Calculations on Ru6GeSi2 (P-6) with HSE06 (remark: doubtful: it includes the strain energy of another functional's geometry) yield a formation energy of -0.3 eV per atom.
With PBEsol, we obtain for LaRu2Si2N (I4/mmm) (+3% uniaxial strain along [110], other dimensions held) a density of states within about 0.2 eV of the Fermi level of 0.289 states/eV per atom, an energy relative to the unstrained cell of 11.26 meV/atom and a uniaxial stress, positive in tension of 7.370 GPa.
With LDA, we obtain for rhombohedral CrSiTe$_{3}$ (R$\bar{3}$) (+2.4% uniaxial strain along [1-100]) a net magnetic moment of 0.6 μB per atom. Experiment gives unstrained CrSiTe3 (R-3) a saturation moment per atom of 0.56 μB (single crystal, 2 K, vibrating sample magnetometry).
Calculations on monoclinic AsBiPSbSc$_{4}$ (P2/m) with PBEsol yield a formation energy of -1.1 eV per atom.